First-principles data

| formula | space group | method | volume [Å³/atom] | lab value |
|---|---|---|---|---|
| sodium tetratellurite (Na2Te4O9) | P-1 | DFT (r2SCAN) | 16 | Na2Te4O9 (Pccn): volume 15.48 Å³/atom (298 K, diffraction) |
| Tb4Sb3Te | Pm-3m | r²SCAN+rVV10 | 29 | - |